Computed values

## Zn2SnGeP4 [I-4]
r²SCAN results
remark: without LO-TO splitting
top optical phonon: 375 cm⁻¹

## Ti6Mo3WAl2 [I4mm]
PET-OMat-S (machine-learned potential) results
bulk modulus: 139 GPa

## SnLa2CaC [P4/mmm]
LDA results
density of states within about 0.4 eV of the Fermi level: 0.365 states/eV per atom

## PbAgSeF [P4/nmm], -0.5% biaxial strain in the (001) plane
N12 results
remark: without LO-TO splitting
top optical phonon: 244 cm⁻¹

## Pt3Si2 [Cmcm]
GGA-PBEsol results
transverse speed of sound in a polycrystal: 2.131 km/s
elastic Debye temperature: 291.1 K

## SrLa2HfO6 [R-3]
r2SCAN+rVV10 results
theoretical smallest direct gap: 4.814 eV

## MgBaTe2 [Cmcm]
SevenNet-l3i5 (machine-learned potential) results
energy of formation: -1.28 eV per atom

## VTaSi2As2 [P4mm]
HSE results
remark: without LO-TO splitting
top optical phonon: 461 cm⁻¹

## GaInN2 [P3m1], at 1.5 GPa
r²SCAN results
theoretical smallest direct gap: 0.694 eV
experiment: In0.5Ga0.5N (alloy, wurtzite, P63mc): band gap 1.75 eV (film, 295 K, optical absorption)

## Mo2IrNi [P4/mmm]
PET-OMAD-S (machine-learned potential) results
bulk modulus: 271 GPa

## Al3P2As [I-4m2], +1.5% biaxial strain in the (001) plane, other dimensions held
r²SCAN results
lowest optical phonon at the zone centre (negative if imaginary): 120.4 cm⁻¹

## In7PAs6 [R3m], at 4 GPa
HSE results
theoretical smallest direct gap: 0.840 eV

## Ga5InP5Sb [P3m1], -1.2% biaxial strain in the (0001) plane
GFN1-xTB (tight binding) results
volume: 23.3 Å³ per atom

## ZnNiLa2 [Amm2], -1.5% biaxial strain in the (001) plane
PET-OMat-S (machine-learned potential) results
volume: 25.2 Å³ per atom

## HgZnMgO3 [P2/m], +2% uniaxial strain along [001], other dimensions held
HSE results
theoretical band gap: 2.07 eV

## Pd2Ta [Immm], -2.25% uniaxial strain along [001]
HSE results
volume: 15.4 Å³ per atom
experiment: unstrained Pd2Ta (Immm): volume 15.36 Å³/atom (diffraction)

## Au2RhY [I4/mmm]
GGA-PBEsol results
density of states within about 0.2 eV of the Fermi level: 0.309 states/eV per atom
mean Fermi velocity: 4.627 10⁵ m/s
shear modulus (Hill average): 57.89 GPa
Young's modulus (Hill average): 154.0 GPa
elastic constant C11: 201.7 GPa
elastic constant C12: 142.5 GPa

## SrCO3 [R3m]
PBEsol+D3(BJ) results
bulk modulus: 60 GPa
experiment: SrCO3 (strontianite, Pnma): bulk modulus 58 GPa (isothermal, pressure derivative assumed 4, DAC compression)

## Al2NP [Pmn2_1], +3% biaxial strain in the (001) plane, other dimensions held
TPSS results
energy relative to the unstrained cell: 24.95 meV/atom
mean in-plane stress, positive in tension: 8.510 GPa

## L12 Ru3Nb, -2.4% biaxial strain in the (111) plane
optB88-vdW results
density of states within about 0.2 eV of the Fermi level: 1.099 states/eV per atom
mean Fermi velocity: 4.872 10⁵ m/s
energy relative to the unstrained cell: 32.91 meV/atom
mean in-plane stress, positive in tension: -15.37 GPa

## Al3Zr6CN2 [C2/m]
PET-OMAD-S (machine-learned potential) results
lowest optical phonon at the zone centre (negative if imaginary): 117.3 cm⁻¹

## Au4RbKCs2Se4 [Imm2], +2% uniaxial strain along [100], other dimensions held
HSE results
theoretical smallest direct gap: 2.890 eV

## Ag3CoC6P6 [P-31m]
PET-OMat-S (machine-learned potential) results
remark: doubtful: it relaxed to a cell whose proportions differ from the given one's by over 8%; without LO-TO splitting
top optical phonon: 1276 cm⁻¹

## Rb2PBr5 [I4mm]
HSE results
lattice constant a: 7.915 Å
lattice constant c: 9.441 Å
density: 3.377 g/cm³
mean distance to the nearest neighbour: 2.764 Å

## Cs2Ag2SeTe [P-6m2]
r²SCAN results
theoretical band gap: 0.37 eV

## In2LuS4 [Imma]
PET-MAD-S 1.6 (machine-learned potential) results
elastic Debye temperature: 194.7 K

## 2H-WSe2
r2SCAN+rVV10 results
lattice constant a: 3.305 Å
lattice constant c: 13.17 Å
density: 9.112 g/cm³
mean distance to the nearest neighbour: 2.534 Å
experiment: a = 3.289, c = 12.988 Å, density 9 g/cm³ (hexagonal)

## PdPt [I4_1/amd]
r²SCAN results
density: 16.63 g/cm³
mean distance to the nearest neighbour: 2.766 Å
lattice constant a: 3.936 Å
lattice constant c: 7.776 Å
shortest distance from Pt to another atom: 2.766 Å

## GaCd2NaSe4 [I-42m]
PET-MAD-S 1.6 (machine-learned potential) results
bulk modulus: 41 GPa

## Zn5HgS4Se2 [P3m1]
Stillinger-Weber (force field) results
lowest optical phonon at the zone centre (negative if imaginary): 34.62 cm⁻¹

## ScFe2MoN [P4/mmm]
TM results
volume: 12.5 Å³ per atom

## CuNiMg2 [Fm-3m]
GGA-PBEsol results
volume: 14.3 Å³ per atom